DFT results

Task: estimate the PBEsol result for Ge2 Ni1 Zn1 Zr2 (space group Immm, #71) (-1.6% equibiaxial strain in (010)).
Answer: volume 15.7 Å^3/atom

Q: What does PET-OMat-S (machine-learned potential) give for MoGeSi (space group Cmcm) (+3.38% shear strain between [100] and [010])?
A: The strain energy per atom is 7.198 meV per atom and the τ is 4.767 GPa.

In experiments on unstrained SiO2 (P6222), the volume is 13.23 Å³/atom (diffraction).
Task: estimate the PBEsol result for β-quartz SiO$_2$ (ε_[11$\bar{2}$0] = -1%, uniaxial).
Answer: volume 13.8 Å^3/atom

Q: What does AM05 give for MgMnTe2 (space group Cm) (+2.25% uniaxial strain along [001])?
A: The maximum spin magnetic moment on a single atom is 4.287 μB.

When unstrained Ce2SnS5 (Pbam) is measured, the ordered moment is 1.15 μB (for Ce, in the basal plane, 1.8 K, SQUID magnetometry).
Q: What does PBEsol give for Ce2SnS5 (space group Pbam) (+1% biaxial strain in the (100) plane)?
A: The maximum spin magnetic moment on a single atom is 0.602 μB.

Task: estimate the GFN1-xTB (tight binding) result for ReMo3S8 (space group P-6m2) (remark: doubtful: it relaxed to a cell whose proportions differ from the given one's by over 8%).
Answer: mean density of states in a window of roughly ±0.4 eV centred on E$_F$ 0.198 states/eV per atom, polycrystalline shear modulus in the Voigt-Reuss-Hill approximation 18.77 GPa, isotropic Young's modulus in the Voigt–Reuss–Hill (VRH) scheme 50.40 GPa, C$_{11}$ 134.4 GPa, C$_{12}$ 60.89 GPa and C$_{13}$ 11.76 GPa

Task: estimate the PBE+U result for Dy1 Mn2 O6 Y1 (space group P3, #143).
Answer: volume 12.9 Å^3/atom

Q: What does PET-OMat-S (machine-learned potential) give for Fe2Pt3PdNi2 (space group Pmm2) (remark: without LO-TO splitting)?
A: The top zone-centre optical mode is 237 cm-1.

Q: What does PET-MAD-S 1.6 (machine-learned potential) give for C2 Hf1 Zr1 (space group P4/mmm, #123) (ε_[001] = -2.4%, uniaxial)?
A: The volume is 12.6 Å^3/atom.

Q: What does PBE+D3(BJ) give for Ga1 In1 Se1 Te1 (space group P3m1, #156)?
A: The volume is 29.7 Å^3/atom.

Task: estimate the PBE result for Nb1 O4 V1 (space group Cmmm, #65).
Answer: formation enthalpy -2.48 eV atom⁻¹

Task: estimate the PET-OMat-S (machine-learned potential) result for As1 Ce2 Ga1 Sb4 (space group I4mm, #107).
Answer: polycrystalline shear modulus in the Voigt-Reuss-Hill approximation 21.25 GPa, isotropic Young's modulus in the Voigt–Reuss–Hill (VRH) scheme 57.11 GPa, C$_{11}$ 84.25 GPa, C$_{12}$ 63.42 GPa, C$_{13}$ 42.99 GPa and C$_{33}$ 83.83 GPa

Q: What does MACE-MPA-0 (machine-learned potential) give for Ag2 Ba3 (space group R$\bar{3}$, #148) (ε_[11$\bar{2}$0] = +1%, uniaxial)?
A: The volume is 41.8 Å^3/atom.

Task: estimate the PBEsol result for Fe2 Ga1 N1 (space group P2$_1$, #4).
Answer: mean density of states in a window of roughly ±0.2 eV centred on E$_F$ 0.632 states/eV per atom, spin polarization near E$_F$ -55.17 % and maximum spin magnetic moment on a single atom 1.609 μB

Task: estimate the MACE-MPA-0 (machine-learned potential) result for Ag2 Br1 Cl3 Li2 (space group Pmm2, #25).
Answer: volume 20.8 Å^3/atom

Task: estimate the HSE06@PBE result for Nowotny–Juza LiZnP (+2% equibiaxial strain in (001)).
Answer: computed E$_g$^dir 2.124 eV

Task: estimate the PET-MAD-S 1.6+D3(BJ) (machine-learned potential) result for Cd2 Hg1 Se1 Te2 (space group Imm2, #44).
Answer: polycrystalline shear modulus in the Voigt-Reuss-Hill approximation 10.92 GPa, isotropic Young's modulus in the Voigt–Reuss–Hill (VRH) scheme 30.20 GPa, polycrystalline Poisson's ratio ν (Hill average) 0.383, v$_L$ (polycrystal) 2.986 km s⁻¹, v$_t$ (polycrystal) 1.302 km s⁻¹ and Θ$_D$ (elastic) 137.0 K

Q: What does PBE give for Al1 In3 P4 (space group Pmm2, #25)?
A: The orientationally averaged effective hole mass (harmonic average) is 0.182 m_0.

Q: What does PBEsol give for TaNb5As3P3 (space group Cm)?
A: The volume is 16.3 Å^3/atom.

Q: What does PBEsol give for Cd1 Ge1 Mg1 O6 Si1 (space group R3, #146) (-3% equibiaxial strain in (0001)) (remark: doubtful)?
A: The orientationally averaged effective hole mass (harmonic average) is 1.633 m_0.

As measured, unstrained SnO2 (rutile, P42/mnm) has a highest zone-centre phonon of 779.2 cm⁻¹ (powder, Raman).
Q: What does rigid-ion Morse (force field) give for cassiterite (SnO$_2$) (ε_[001] = -2%, uniaxial) (remark: without LO-TO splitting)?
A: The top zone-centre optical mode is 862 cm-1.

Q: What does PET-MAD-S 1.6 (machine-learned potential) give for Ge1 Sn1 (space group R$\bar{3}$m, #166) (uniaxially strained by +2.25% along [11$\bar{2}$0], zero transverse strain)?
A: The strain energy per atom is 4.066 meV per atom and the tension-positive uniaxial stress is 1.984 GPa.

Task: estimate the PET-MAD-S 1.6 (machine-learned potential) result for SrAl4 (space group I4/mmm) (+3% uniaxial strain along [001], other dimensions held).
Answer: strain energy per atom 6.307 meV per atom and tension-positive uniaxial stress 2.970 GPa

Task: estimate the rVV10 result for Bi4 Ge1 Te7 (space group P$\bar{3}$m1, #164) (under 6 GPa) (remark: without LO-TO splitting).
Answer: top zone-centre optical mode 159 cm-1

Q: What does SevenNet-0 (machine-learned potential) give for CoNiCu2 (space group Imm2) (+1.5% uniaxial strain along [001])?
A: The volume is 11.4 Å^3/atom.

Q: What does PBE give for an ultrathin sheet of Fe1 Se1 (strained +1.6% along both in-plane axes) (remark: doubtful)?
A: The average nearest-neighbour interatomic distance is 2.306 Å, the vertical distance between the top and bottom atoms is 2.697 Å, the minimum distance from Se to its nearest neighbors is 2.306 Å and the maximum distance from Se to its first-shell neighbors is 2.306 Å.

Task: estimate the PBEsol result for Ge1 Mg2 O6 Ti1 (space group R3, #146) (under 5 GPa).
Answer: electron effective mass 1.42 m_0

Q: What does PBEsol give for Al1 Ga5 In2 P8 (space group P3m1, #156) (ε_[1$\bar{1}$00] = +1%, uniaxial)?
A: The mean transverse strain ε$_{trans}$ is -0.231 %.

Q: What does PBEsol give for Mn1 O3 Sn1 (space group R3c, #161) (-2% equibiaxial strain in (0001))?
A: The magnetization M is 0.00 μB/atom.

Q: What does PBE give for Ge2 Pb1 Si1 (space group R3m, #160)?
A: The volume is 27.2 Å^3/atom.

Q: What does PBE give for Hg1 Se4 Zn3 (space group P3m1, #156)?
A: The computed E$_g$^dir is 0.147 eV.

Task: estimate the GLLB-SC result for HfSnO4 (space group Cmmm) (+3% uniaxial strain along [100]).
Answer: computed band gap E$_g$ 4.30 eV